At the HSE06 hybrid DFT level, Cu2Ti3Nb2O12 (P21/c) shows a HSE06-calculated position of the strongest infrared absorption line of 506 1/cm, an IR intensity of the strongest mode (HSE06) of 4683 km/mol per formula unit, a volume-normalised total infrared band strength at the HSE06 level of 126.15 km/mol per Å³, a relative contribution of the most intense peak to the total infrared intensity at the HSE06 level of 16 % and a highest zone-centre vibrational wavenumber from HSE06, excluding the LO shift of 944 1/cm. At the HSE06 hybrid DFT level, monoclinic AgCuHgZnBr₆ (C2, No. 5) (remark: relaxed again to a volume 12% larger than its try's) shows a HSE06-calculated position of the strongest infrared absorption line of 200 1/cm and a highest zone-centre vibrational wavenumber from HSE06, excluding the LO shift of 208 1/cm. At the HSE06 hybrid DFT level, trigonal NaFe(SeO₃)₂ (P-3m1, No. 164) shows a HSE06-calculated position of the strongest infrared absorption line of 708 1/cm, an IR intensity of the strongest mode (HSE06) of 3777 km/mol per formula unit, a volume-normalised total infrared band strength at the HSE06 level of 43.97 km/mol per Å³, a relative contribution of the most intense peak to the total infrared intensity at the HSE06 level of 54 % and a highest zone-centre vibrational wavenumber from HSE06, excluding the LO shift of 856 1/cm. According to HSE06 hybrid DFT, rhombohedral La₂NpO₄S (R-3m, No. 166) has a HSE06-calculated position of the strongest infrared absorption line of 264 1/cm, an IR intensity of the strongest mode (HSE06) of 3099 km/mol per formula unit, a volume-normalised total infrared band strength at the HSE06 level of 51.23 km/mol per Å³, a relative contribution of the most intense peak to the total infrared intensity at the HSE06 level of 44 % and a highest zone-centre vibrational wavenumber from HSE06, excluding the LO shift of 554 1/cm. At the HSE06 hybrid DFT level, rhombohedral SmCuO₂ (R-3m, No. 166) shows a HSE06-calculated position of the strongest infrared absorption line of 301 1/cm, an IR intensity of the strongest mode (HSE06) of 1286 km/mol per formula unit, a volume-normalised total infrared band strength at the HSE06 level of 31.89 km/mol per Å³, a relative contribution of the most intense peak to the total infrared intensity at the HSE06 level of 61 % and a highest zone-centre vibrational wavenumber from HSE06, excluding the LO shift of 664 1/cm. At the HSE06 hybrid DFT level, orthorhombic NiSeO₄ (nickel(II) selenate) (Cmcm, No. 63) shows a HSE06-calculated position of the strongest infrared absorption line of 785 1/cm, an IR intensity of the strongest mode (HSE06) of 780 km/mol per formula unit, a volume-normalised total infrared band strength at the HSE06 level of 39.98 km/mol per Å³, a relative contribution of the most intense peak to the total infrared intensity at the HSE06 level of 27 % and a highest zone-centre vibrational wavenumber from HSE06, excluding the LO shift of 971 1/cm. At the HSE06 hybrid DFT level, monoclinic GeSi₂N₄ (P2₁/m, No. 11) (remark: with a line 82% as strong at 846 cm⁻¹) shows a HSE06-calculated position of the strongest infrared absorption line of 876 1/cm. At the HSE06 hybrid DFT level, marcasite-type ruthenium diphosphide (Pnnm, No. 58) shows a HSE06-calculated position of the strongest infrared absorption line of 282 1/cm, an IR intensity of the strongest mode (HSE06) of 1138 km/mol per formula unit, a volume-normalised total infrared band strength at the HSE06 level of 58.15 km/mol per Å³, a relative contribution of the most intense peak to the total infrared intensity at the HSE06 level of 46 % and a highest zone-centre vibrational wavenumber from HSE06, excluding the LO shift of 522 1/cm. At the HSE06 hybrid DFT level, trigonal InAl₂BiSb₂ (P3m1, No. 156) shows a HSE06-calculated position of the strongest infrared absorption line of 297 1/cm, an IR intensity of the strongest mode (HSE06) of 603 km/mol per formula unit, a volume-normalised total infrared band strength at the HSE06 level of 6.11 km/mol per Å³, a relative contribution of the most intense peak to the total infrared intensity at the HSE06 level of 51 % and a highest zone-centre vibrational wavenumber from HSE06, excluding the LO shift of 315 1/cm. According to HSE06 hybrid DFT, delafossite LaCuO₂ has a HSE06-calculated position of the strongest infrared absorption line of 279 1/cm, an IR intensity of the strongest mode (HSE06) of 1276 km/mol per formula unit, a volume-normalised total infrared band strength at the HSE06 level of 29.83 km/mol per Å³, a relative contribution of the most intense peak to the total infrared intensity at the HSE06 level of 59 % and a highest zone-centre vibrational wavenumber from HSE06, excluding the LO shift of 643 1/cm. In the lab, it shows a highest zone-centre phonon of 652 cm⁻¹ (3-layer polytype, powder, Raman). At the HSE06 hybrid DFT level, tetragonal CuCo₂O₄ (copper cobaltite) (I4₁/amd, No. 141) shows a HSE06-calculated position of the strongest infrared absorption line of 657 1/cm, an IR intensity of the strongest mode (HSE06) of 1317 km/mol per formula unit, a volume-normalised total infrared band strength at the HSE06 level of 54.99 km/mol per Å³, a relative contribution of the most intense peak to the total infrared intensity at the HSE06 level of 37 % and a highest zone-centre vibrational wavenumber from HSE06, excluding the LO shift of 738 1/cm. Experimentally, CuCo2O4 (alloy, Fd-3m) has a highest zone-centre phonon of 681 cm⁻¹ (Raman at room temperature).